| crystal | symmetry | system | theory | remark | result | lab value |
|---|---|---|---|---|---|---|
| Sc2TeS | P63/mmc | - | DFT-HSE06 | - | K_0 89 GPa | - |
| PbMn3 | No. 194 | - | DFT-r2SCAN | without LO-TO splitting | top zone-centre optical mode 209 1/cm | - |
| CaWO4 | I41/a | - | DFT (LDA) | - | calculated bandgap 4.08 eV | - |
| AlBN2 | Pm | at 2.5 GPa | r2SCAN+rVV10 | - | minimum optical phonon frequency ω_min at the Γ point (imaginary modes negative) 289.4 1/cm; mean κ_lat (T = 300 K) 80.45 W m⁻¹ K⁻¹; directionally averaged lattice thermal conductivity at 300 K without isotope scattering 81.46 W m⁻¹ K⁻¹ | - |
| ordered Mg0.25Zn0.75S | No. 215 | - | DFT-r2SCAN | - | E_form -1.15 eV/atom | - |
| Na3IF2 | P-3m1 | - | r2SCAN+rVV10 | - | volume 17.9 A^3/atom | - |
| MnBaSO | No. 11 | -1% equibiaxial strain in (010) | DFT-HSE06 | - | volume 20.1 A^3/atom | - |
| Ga3Mo | No. 221 | - | DFT-PBEsol | - | DOS within ~0.2 eV of E_F 0.734 states/eV per atom; mean Fermi speed 4.474 10⁵ m/s; electron spin polarization in an energy window around E_F 6.51 %; largest on-site spin moment 0.891 μB | - |
| ZrRuAuZn | I-4m2 | - | DFT-r2SCAN | - | phonon contribution to the basal-plane electrical resistivity at 300 K 38.74 micro-ohm cm; phonon-limited resistivity along the c axis at 300 K 6.715 micro-ohm cm; λ_ep 0.278; mean free path l_e of conduction electrons at 300 K 9.943 nm | - |
| BAl6Sb6As | No. 160 | - | B3LYP | - | calculated bandgap 0.73 eV | - |
| Fe2CoGe | P4/mmm | on the lattice of Fe2SiGe | DFT-r2SCAN | - | net magnetic moment μ 1.66 μB/atom | unstrained Fe2CoGe (F-43m): saturation moment per atom 1.35 μB (polycrystal, 5 K, SQUID magnetometry at 5 T) |
| KY2NbO6 | R3 | - | MACE-MPA-0 (machine-learned potential) | - | minimum optical phonon frequency ω_min at the Γ point (imaginary modes negative) 88.21 1/cm | - |